PET-OMat-S (machine-learned potential) run on NiCo2Pd in P4mm (remark: without LO-TO splitting) finished: ω_max(Γ) = 252 cm⁻¹
hybrid DFT (HSE06) run on Al4AuCaGe2 in R-3m (remark: without LO-TO splitting) finished: ω_max(Γ) = 316 cm⁻¹
HSEsol run on Pd2W in Immm (remark: without LO-TO splitting) finished: ω_max(Γ) = 235 cm⁻¹
DFT-PBEsol run on NiAg2Co3 in C2/m (remark: without LO-TO splitting) finished: ω_max(Γ) = 263 cm⁻¹
DFT-PBEsol run on Hf2Si3C5 in Imm2 (remark: without LO-TO splitting) finished: ω_max(Γ) = 905 cm⁻¹
HSEsol run on CsCl-type zirconium cobalt (remark: not the ground state; without LO-TO splitting) finished: ω_max(Γ) = 200 cm⁻¹
DFT-PBEsol run on Ni2AuCd in P4/mmm, -1% uniaxial strain along [100] (remark: without LO-TO splitting) finished: ω_max(Γ) = 232 cm⁻¹
optPBE-vdW run on GeO in Imm2, at 2 GPa (remark: without LO-TO splitting) finished: ω_max(Γ) = 559 cm⁻¹
DFT (r2SCAN) run on InB3Sb2As2 in Amm2 (remark: without LO-TO splitting) finished: ω_max(Γ) = 609 cm⁻¹
DFT-PBEsol run on rubidium chloride (RbCl) in P6_3/mmc (remark: without LO-TO splitting) finished: ω_max(Γ) = 156 cm⁻¹ [experiment: RbCl (Fm-3m): highest zone-centre phonon = 118 cm⁻¹ (film, far-infrared transmission)]
DFT (r2SCAN) run on Hg5Pb3S6Se2 in P3m1, at the lattice parameters of Cd3Hg5S6Se2 (remark: without LO-TO splitting) finished: ω_max(Γ) = 306 cm⁻¹
hybrid DFT (HSE06) run on ordered Cs0.5K0.5CdAs0.25P0.75 in Cm, under 0.5 GPa pressure (remark: without LO-TO splitting) finished: ω_max(Γ) = 302 cm⁻¹
MACE-MPA-0 (machine-learned potential) run on OsLaSi3 in I4mm (remark: without LO-TO splitting) finished: ω_max(Γ) = 359 cm⁻¹
DFT-PBEsol run on Ga2NiRh3 in Cmmm (remark: without LO-TO splitting) finished: ω_max(Γ) = 248 cm⁻¹
rVV10 run on 3R-molybdenum diselenide, uniaxial [11-20] strain of -2% (remark: without LO-TO splitting) finished: ω_max(Γ) = 330 cm⁻¹ [experiment: MoSe2 (2H, P63/mmc): highest zone-centre phonon = 353 cm⁻¹ (few layers, film, 2 layers, 300 K, confocal Raman)]
DFT-PBEsol run on beryllium telluride (BeTe) in P4_2/mnm, under 4 GPa pressure (remark: without LO-TO splitting) finished: ω_max(Γ) = 551 cm⁻¹ [experiment: BeTe (F-43m): highest zone-centre phonon = 461 cm⁻¹ (film, Raman scattering)]